Calculated properties

Calculations on SnSiS₄ [No. 115] with PBE+D3(BJ) yield a mean electron mass of 0.24 electron masses.
With DFT (PBE), we obtain for LiCuAg₆O₄ [No. 5] (-2% biaxial strain in the (010) plane) (remark: doubtful: the cells may differ in a second way, such as a distortion that only some of them made, so their differences needn't come from the stated change) an energy relative to the unstrained cell of -0.242 meV/atom and a mean in-plane stress, positive in tension of -0.887 GPa.
Calculations on a sheet of BO₂N (+0.5% uniaxial strain in its plane, at right angles to a shortest lattice vector) with DFT (PBEsol) yield a lowest optical phonon at the zone centre (negative if imaginary) of 204.4 cm⁻¹.
Calculations on ZnSnO₂ [No. 99] with r2SCAN+rVV10 yield a mean electron mass of 0.52 electron masses.
In the lab, unstrained TmVO4 (tetragonal, I41/amd) shows a = 7.014, c = 6.223 Å. With DFT (PBE), we obtain for zircon-type thulium vanadate (+2% uniaxial strain along [110]) a lattice constant a of 7.179 Å, a lattice constant c of 6.278 Å, a density of 5.832 g/cm³, a mean distance to the nearest neighbour of 1.821 Å, a shortest distance from O to its first shell of neighbours of 1.723 Å and a longest distance from O to its first shell of neighbours of 1.723 Å.
Calculations on SnC₇ [No. 187] with GFN1-xTB (tight binding) (remark: doubtful: it relaxed to a cell whose proportions differ from the given one's by over 8%; without LO-TO splitting) yield a top optical phonon of 2031 cm⁻¹.
Calculations on WReO₆ [No. 123] (at 9 GPa) with PET-MAD-S 1.6 (machine-learned potential) yield a volume of 12.9 Å³ per atom.
Experimentally, HfGeO4 (I41/a) has a volume of 10.34 Å³/atom (diffraction). Calculations on HfGeO4 [P-421m] with DFT (PBEsol) yield a volume of 10.9 Å³ per atom.
Calculations on AlGa₃N₄ [No. 6] with DFT (PBE) (remark: doubtful: it includes the strain energy of another functional's geometry) yield an energy relative to the Cm order with 42% unlike pairs of -1.151 meV/atom.
Calculations on Co4Pd3Ni [Amm2] (-3% biaxial strain in the (001) plane, other dimensions held) with DFT (PBEsol) yield a density of states within about 0.2 eV of the Fermi level of 0.939 states/eV per atom, a spin polarisation near the Fermi level of -68.32 %, a largest spin moment on one atom of 1.765 μB and a mean in-plane stress, positive in tension of -17.89 GPa.
With revPBE, we obtain for Ti₂VMn₂Zn₃ [No. 38] (+3% biaxial strain in the (001) plane, other dimensions held) (remark: doubtful) a density of states within about 0.2 eV of the Fermi level of 0.772 states/eV per atom, a spin polarisation near the Fermi level of 3.92 % and a largest spin moment on one atom of 2.714 μB.
In experiments on CaCl2 (Pnnm), the refractive index is 1.605 (hydrophilite, at 589 nm). Calculations on orthorhombic calcium chloride [No. 58] with DFT (PBEsol) yield a mean electronic relative permittivity of 2.784 and a long-wavelength refractive index (mean over directions) of 1.669.
With DFT (PBEsol), we obtain for Ta₂Cr₃CN₄ [No. 156] a density of states within about 0.2 eV of the Fermi level of 0.533 states/eV per atom, a spin polarisation near the Fermi level of 15.74 % and a largest spin moment on one atom of 0.344 μB.
With DFT (PBE), we obtain for MnCoFe6 [Pmm2] (at 4 GPa) a density of states within about 0.2 eV of the Fermi level of 1.251 states/eV per atom.
With DFT (PBE), we obtain for Y4Pd4AlBi [P4/m] (+3% uniaxial strain along [100], other dimensions held) (remark: doubtful) an energy relative to the unstrained cell of 7.408 meV/atom.
Calculations on BaHg₂Si₂S₇ [No. 7] with DFT (PBEsol) yield an energy of formation of -0.72 eV per atom.